## WSiC2 in P3m1, +0.75% biaxial strain in the (0001) plane
PET-OMat-S (machine-learned potential) results
strain energy per atom: 1.896 meV/atom
mean in-plane normal stress in the tension-positive convention: 3.355 GPa

## ordered AlP0.5Sb0.5 in R3m, (0001) biaxial strain, ε = -1%
GGA-PBE results
strain energy per atom: 2.288 meV/atom
mean in-plane normal stress in the tension-positive convention: -1.391 GPa

## h-BN in P63/mmc
LDA results
atomic volume: 9 Å³/atom
observed: volume 9.04 Å³/atom (diffraction)

## BaSrZr2O6 in Amm2, uniaxial strain ε = -0.75% along [010]
GGA-PBEsol results
lattice constant a: 8.327 angstrom
lattice parameter b: 5.839 angstrom
unit-cell edge length c: 5.916 angstrom
density ρ: 5.811 g/cc
mean nearest-neighbor separation: 2.211 angstrom
shortest Sr–neighbor distance in the first coordination shell: 2.702 angstrom

## Na2La2Zr3O10 in I4/mmm, in the unit cell of Na2La2Ti3O10
r²SCAN results
remark: doubtful
hole effective mass mh* harmonically averaged over directions: 1.354 m0

## ScTaCl8 in P2
GGA-PBE results
electron effective mass: 2.75 m0

## SnSi2 in P3m1
HSE results
theoretical E_gap: 0.6 eV

## BaPd2P2 in P4/mmm
r²SCAN results
density ρ: 6.552 g/cc
mean nearest-neighbor separation: 2.617 angstrom
lattice constant a: 4.274 angstrom
unit-cell edge length c: 5.719 angstrom
mean bond length between the P site and its 5 nearest neighbours: 2.430 angstrom
observed: a = 4.256, c = 5.647 Å (CeMg2Si2 type, powder)

## ordered InP0.875As0.125 in Fmm2, +2% biaxial (001) strain at constant perpendicular cell length
GFN1-xTB (tight binding) results
strain energy per atom: 8.997 meV/atom
mean in-plane normal stress in the tension-positive convention: 2.570 GPa

## NaPO3 in R3m, in the unit cell of AgPO3
rev-vdW-DF2 results
remark: without LO-TO splitting
highest Γ-point phonon frequency: 1208 cm^-1

## Ta2NbN3 in P-62m
GGA-PBEsol results
lattice constant a: 5.184 angstrom
unit-cell edge length c: 2.895 angstrom
density ρ: 12.25 g/cc
mean nearest-neighbor separation: 2.082 angstrom
shortest N–neighbor distance in the first coordination shell: 2.046 angstrom
longest N–neighbour distance in the first coordination sphere: 2.152 angstrom

## HfMn6Ge6 in P6/mmm
GGA-PBE results
total magnetic moment per atom: 0.9 Bohr magnetons per atom